{"formula": "InSc3O6", "sg": "Cm", "xc": "DFT-r2SCAN", "formation energy [eV/atom]": -3.3}
{"formula": "VZrPt2S8", "sg": "P3m1", "case": "at 1 GPa", "xc": "MVS", "density of states within about 0.4 eV of the Fermi level [states/eV per atom]": 0.258, "spin polarisation near the Fermi level [%]": 72.79, "largest spin moment on one atom [μB]": 1.292}
{"formula": "HfAuZn4", "sg": "P6/mmm", "case": "-2.4% uniaxial strain along [0001]", "xc": "DFT-r2SCAN", "lattice constant a [Å]": 4.334, "lattice constant c [Å]": 5.738, "density [g/cm³]": 11.33, "mean distance to the nearest neighbour [Å]": 2.625, "shortest distance from Zn to its first shell of neighbours [Å]": 2.502, "longest distance from Zn to its first shell of neighbours [Å]": 2.502}
{"formula": "H4CuO2F2", "sg": "C2/m", "xc": "DFT-HSE06", "onset of strong absorption (10 per μm) [eV]": 7.467, "reflectance at 589 nm [%]": 3.821, "refractive index at 589 nm": 1.486, "extinction coefficient at 589 nm": 0.000, "refractive index at 193 nm": 1.613, "extinction coefficient at 193 nm": 0.019, "experimental value": "refractive index 1.51 (at 589 nm, least principal value)"}
{"formula": "AuAlS2", "sg": "R3m", "xc": "DFT-r2SCAN", "electron effective mass [m_e]": 0.18}
{"formula": "Cd3SeTe2", "sg": "C222", "xc": "DFT-PBEsol", "formation energy [eV/atom]": -0.3}
{"formula": "Ta2Mo4C3", "sg": "C2/m", "case": "C2/m order with 39% unlike pairs", "xc": "DFT-PBEsol", "density of states within about 0.2 eV of the Fermi level [states/eV per atom]": 0.433, "energy relative to the C2/m order with 50% unlike pairs [meV/atom]": 1.205}
{"formula": "Si7C", "sg": "Pm", "case": "at 10 GPa", "xc": "PET-OMat-S (machine-learned potential)", "volume [Å³/atom]": 16}
{"formula": "YNiAu4", "sg": "F-43m", "case": "on the lattice of YPdAu4", "xc": "r²SCAN-L", "calculated band gap [eV]": 0.0}
{"formula": "AuPTe2", "sg": "Pm", "xc": "PBEsol+D3(BJ)", "remark": "doubtful: it includes the strain energy of another functional's geometry", "formation energy [eV/atom]": 0.3}
{"formula": "Fe5Pt3", "sg": "I4/mmm", "xc": "DFT-r2SCAN", "transverse speed of sound in a polycrystal [km/s]": 1.688, "elastic Debye temperature [K]": 239.1}
{"formula": "CaNiSn", "sg": "P4/nmm", "case": "-2% uniaxial strain along [001]", "xc": "TPSS", "density of states within about 0.2 eV of the Fermi level [states/eV per atom]": 0.713}
{"formula": "Ru3Cu2Co2", "sg": "C2/m", "case": "on the lattice of Ru3Rh2Co2", "xc": "DFT-PBEsol", "mean distance to the nearest neighbour [Å]": 2.534, "mean distance from the Cu site to its 12 nearest neighbours [Å]": 2.630}
{"formula": "Al7AsSb6", "sg": "I-4m2", "xc": "DFT-r2SCAN", "electron effective mass [m_e]": 0.26}
{"formula": "RhCoNi2Pt2", "sg": "P1", "case": "on the lattice of RhCoNi2Ag2", "xc": "DFT-HSE06", "density of states within about 0.2 eV of the Fermi level [states/eV per atom]": 0.408, "spin polarisation near the Fermi level [%]": -38.35, "largest spin moment on one atom [μB]": 2.340}
{"formula": "W2ReSSe5", "sg": "Cm", "xc": "DFT (LDA)", "density of states within about 0.2 eV of the Fermi level [states/eV per atom]": 0.433}